Calculated properties

Q: What does DFT-PBE give for the (11-20) surface of Al2PSb (space group R3m) (18.5 Å film)?
A: The ionization energy is 4.51 eV.

Task: estimate the rev-vdW-DF2 result for a neutral Te-site vacancy (VTe) (next to 3 Sb) in BiSnSbTe₄ (space group R3m, No. 160) (28 atoms per supercell, pure elements as reference).
Answer: defect formation enthalpy ΔH_f 1.69 eV

Q: What does SevenNet-l3i5 (machine-learned potential) give for a 2D sheet of Pt₂Sn₂Se₃S₅?
A: The mixing enthalpy ΔH_mix with respect to SnPtS₄ and SnPtSe₄ in the same 2D structure is 9.955 meV per atom.

Task: estimate the DFT-PBE result for SnSiO₄ (space group P2₁, No. 4).
Answer: unit cell dimension a 5.295 Å, cell length b 4.863 Å, c 7.741 Å, crystallographic density D_x 3.512 g/cm³, average nearest-neighbour interatomic distance 1.745 Å and β (conventional cell) 90.05 degrees

Q: What does DFT-PBEsol give for KO₃Cl(1 0 0) surface (space group Pnma, No. 62) (13.8 Å thick film)?
A: The electron affinity is 1.20 eV.

Task: estimate the DFT-PBEsol result for Al₈Cu₄Y (space group Immm, No. 71).
Answer: unit cell dimension a 5.087 Å, cell length b 8.719 Å and c 8.719 Å

Q: What does DFT-PBEsol give for NiPtGeSi (space group P2₁/m, No. 11)?
A: The smallest interatomic separation is 2.341 Å.

Q: What does DFT-PBEsol give for orthorhombic-I hafnium oxide(0 0 1) surface (10.1 Å thick film)?
A: The electron affinity is 3.88 eV.
In the lab, HfO2 (phase not stated) shows an electron affinity of 2.7 eV.

Q: What does DFT-PBEsol give for AlAg(112̄0) surface (space group R3̄m, No. 166) (8.8 Å thick film)?
A: The work function is 4.45 eV.

Q: What does MACE-MPA-0 (machine-learned potential) give for the (010) surface of PtPd3Ni2Si3 (space group Amm2) (21.2 Å film)?
A: The surface formation energy is 1.70 J/m^2.

Task: estimate the BLYP result for L12 AlZr₃(1 1 1) surface (10.1 Å thick film) (remark: doubtful: it includes the strain energy of another functional's geometry).
Answer: surface formation energy 1.39 J/m^2

Task: estimate the DFT-PBEsol result for a neutral N-site vacancy (VN) (site 4 of 5) in Al₃Sc₅N₈ (space group P6̄m2, No. 187) (48 atoms per supercell, pure elements as reference).
Answer: defect formation enthalpy ΔH_f 3.58 eV

Task: estimate the HSE03 result for a 2D sheet of O1-nickel dioxide (space group P3̄m1, No. 164) (2L).
Answer: ionization energy 9.43 eV

Q: What does rSCAN give for a W substitutional on Nb (WNb) in rhombohedral potassium niobate (1 out of 7) (remark: doubtful: it includes the strain energy of another functional's geometry)?
A: The substitution energy is 1.76 eV.

Q: What does PW91 give for zinc metaphosphate(0 0 1) surface (space group C2/c, No. 15) (9.5 Å thick film) (remark: doubtful: it includes the strain energy of another functional's geometry)?
A: The surface formation energy is 1.07 J/m^2.

Task: estimate the DFT (LDA) result for Ba₆SiGeO₁₀ (space group I4̄2m, No. 121) (remark: doubtful).
Answer: hole effective mass m_h* harmonically averaged over directions 1.148 m_e

Task: estimate the revPBE+D3 result for GeSnO₄ (space group Cmmm, No. 65) (remark: doubtful: it includes the strain energy of another functional's geometry).
Answer: ΔH_f -1.55 eV/atom

Q: What does DFT-PBEsol give for a Pd substitutional on Li (PdLi) in griceite (lithium fluoride) (1 out of 27)?
A: The unit cell dimension a is 4.065 Å, the mean dopant-site bond length (CN = 6) is 2.256 Å and the volume change per atom is 4.312 %.

Task: estimate the DFT-r2SCAN result for WMo₂C₃ (space group R32, No. 155) (remark: doubtful: it includes the strain energy of another functional's geometry).
Answer: formation energy referenced to the P6̄m2 phases of WC and MoC -0.131 meV per atom

Task: estimate the DFT-PBEsol result for rocksalt cesium chloride(1 1 0) surface (space group Fm3̄m, No. 225) (7.3 Å thick film).
Answer: surface formation energy 0.21 J/m^2

Q: What does DFT (LDA) give for a Pb substitutional on In (PbIn) (next to 6 In and 6 Ti) in InTiZrN (space group P6̄m2, No. 187) (1 out of 8) (remark: doubtful: it includes the strain energy of another functional's geometry)?
A: The substitution energy is 0.44 eV.

Q: What does PET-OMAD-S (machine-learned potential) give for TiSSe (space group P3m1, No. 156) (remark: doubtful: it includes the strain energy of another functional's geometry)?
A: The ΔH_f is -1.26 eV/atom.

Q: What does DFT (LDA) give for P substituting for Si (next to 4 C) in GeSi3C3Sn (space group Cm) (8.33% P)?
A: The electronic density of states near the Fermi level (within about 0.4 eV) is 0.139 states/eV per atom.

Task: estimate the DFT-PBE result for TiZrSi₂(0 1 0) surface (space group Pmc2₁, No. 26) (5.2 Å thick film).
Answer: average nearest-neighbour interatomic distance 2.527 Å, slab thickness d between the centres of the outermost atoms 4.239 Å and smallest interatomic separation 2.406 Å

Q: What does DFT-PBE give for Zr2Si3Ge5 (space group I-4m2)?
A: The computed band gap E_g is 0.00 eV.

Task: estimate the rev-vdW-DF2 result for litharge (lead(II) oxide).
Answer: volume per atom 20.5 Å³ per atom
When it is measured, the volume is 19.67 Å³/atom (182 K, diffraction).

Task: estimate the DFT-HSE06 result for neutral antisite Mn on the vanadium sublattice (Mn(V)) in VMnO₄ (space group Cmmm, No. 65) (24-atom supercell).
Answer: total spin moment m_s of the cell 18 μ_B and maximum local spin moment 2.662 μ_B

Task: estimate the AM05 result for the (010) surface of VMoH (space group Cm) (4.7 Å film).
Answer: surface formation energy 3.09 J/m^2

Q: What does DFT-r2SCAN give for a neutral S-site vacancy (VS) (next to 4 Cd) in Hg₃Cd₃S₂Se₄ (space group P3m1, No. 156) (36-atom supercell)?
A: The average nearest-neighbor outward relaxation at the defect site is -0.338 Å and the maximum host-atom displacement is 0.840 Å.

Task: estimate the MS2 result for the (11-20) surface of CaCd2As2 (space group P-3m1) (8.9 Å film) (remark: doubtful: it includes the strain energy of another functional's geometry).
Answer: surface formation energy 0.72 J/m^2

Q: What does DFT (LDA) give for a 2D sheet of vanadium disulfide (space group P3̄m1, No. 164) (1-layer-thick film)?
A: The work function is 5.67 eV.

Q: What does rev-vdW-DF2 give for TaHfSe₄ (space group P2/m, No. 10)?
A: The electronic density of states near the Fermi level (within about 0.2 eV) is 0.362 states/eV per atom.